Cu2InPt in I-4m2 was studied in mBEEF, where its D(E) averaged from about 0.2 eV below to about 0.2 eV above EF equals 0.313 states/eV per atom and its Fermi-surface average of vF equals 8.811 10⁵ m/s.
Within GGA-PBEsol, LuNbO4 in Pban (remark: doubtful) is found to have an electron effective mass of 2.98 m_0.
Within PBEsol+DMFT, NiPd5V2 in I4/mmm is found to have a largest long-lived d-shell local moment in the paramagnetic state of 1.676 μB, a maximum short-time (τ = 0) d-shell moment of 2.425 μB and an effective mass enhancement of 2.547.
Within r²SCAN, zinc-blende SZn in F-43m is found to have a cell volume per atom of 19.5 A^3/atom. In experiments on it, the volume is 20.51 Å³/atom (diffraction).
C4NbSiTa2 in P3m1 was studied in MACE-MPA-0 (machine-learned potential) (remark: without LO-TO splitting), where its highest optical phonon frequency at Γ equals 562 1/cm.
GaNbO6Sr2 in I4/m was studied in r²SCAN (remark: doubtful), where its electron effective mass equals 1.48 m_0.
Ba2CuFO2 in R-3m (+2% (0001) biaxial strain, out-of-plane dimension fixed) was studied in HSE, where its calculated band gap equals 3.78 eV.
Within MACE-MPA-0 (machine-learned potential), Ga3InPSb3 in Cm is found to have a Hill-averaged shear modulus GH of 14.45 GPa, a modulus of elasticity (Hill average) of 38.68 GPa, a νH of 0.338, a longitudinal wave velocity of the polycrystalline aggregate of 3.057 km/s, a shear sound speed (polycrystalline) of 1.512 km/s and an elastic-constant Debye temperature TD of 176.1 K.
Within PET-OMAD-S (machine-learned potential), HgMg2Te5Zn2 in R3m ([0001]–[11-20] shear strain: +4.5%) is found to have an E_strain of 2.247 meV per atom and a shear stress component of 0.523 GPa.
Within rVV10, S5Sn3Te3Ti in Pm is found to have a D(E) averaged from about 0.4 eV below to about 0.4 eV above EF of 0.318 states/eV per atom, a Hill-averaged shear modulus GH of 13.74 GPa, a modulus of elasticity (Hill average) of 35.36 GPa, a highest Γ-point phonon frequency of the simulation cell of 322.9 1/cm and a νH of 0.287.
Within DFT-LDA, Ca2GaPd3 in R-3m is found to have a ΔHf of -0.83 eV atom⁻¹.
Within MGGAC, BaCoLaO4 in I4mm is found to have a magnetization M of 0.45 μB/atom.